Simulation summary

GeTh₂, thin (101)-oriented layer, approximately 12 Å thick, with Sn on the outermost Ge sites by r²SCAN → E_vac − E_F 3.37 eV
Mn2FeSn [F-43m] by r²SCAN+rVV10 → magnetization M 2.28 μ_B/atom [measured: Mn2FeSn (alloy, P63/mmc): saturation moment per atom 1.045 μB (5 K, neutron powder diffraction)]
Co3Ni4Cu [P4mm] by SevenNet-l3i5 (machine-learned potential) → B_0 177 GPa
CsKMgTe₂ [C2/m, #12] by GGA-PBEsol → electron effective mass m* 0.25 m0
Al₃As₄B [Cm, #8] by GFN1-xTB (tight binding) → volume per atom 19.3 Å³ per atom
GaPt₄Si [P4/mmm, #123], substitutional Cu on the Ga site, 1 out of 4 by HISS → density of electronic states g(E) within roughly 0.4 eV on either side of the Fermi level 0.193 states/eV per atom
Pd₂RuTa [P4/mmm, #123] by WC → density of electronic states g(E) within roughly 0.4 eV on either side of the Fermi level 0.672 states/eV per atom
ordered Pt₃Al₀.₅Ga₀.₅ [I4̄2m, #121] by r²SCAN → mass per unit volume 17.67 g/cm³, average nearest-neighbor distance ⟨d_NN⟩ 2.600 Å, mean Al–neighbor distance (12 nearest neighbors) 2.768 Å, mean Ga–neighbor distance (12 nearest neighbors) 2.768 Å
CaMg₈Rh₄ [C2/m, #12] by GGA-PBEsol → density of electronic states g(E) within roughly 0.4 eV on either side of the Fermi level 0.539 states/eV per atom
ordered MoSe₁.₅Te₀.₅ [C2/m, #12] by optB88-vdW → direction-averaged hole mass m_h (harmonic mean) 1.173 m0
Cd2OS [I-42d] by MACE-MPA-0 (machine-learned potential) → ΔE_f -0.87 eV/atom
(010) AgHg₂InS₄ surface [Cm, #8], 4.1 Å slab by HSEsol (remark: doubtful: it includes the strain energy of another functional's geometry) → E_surf 0.25 J/m^2
Ag₈Pd [I4/mmm, #139] by LDA → density of electronic states g(E) within roughly 0.4 eV on either side of the Fermi level 0.244 states/eV per atom
Ga₂In₂Mg₇ [C2/m, #12] by HSE → computed E_gap 0.00 eV
SrSeV2O8 [C2/m] by HSE → computed E_gap 2.66 eV
ZnIn2Se2S2 [Cmm2] by GGA-PBEsol (remark: doubtful) → total (electronic + ionic) dielectric constant 11.0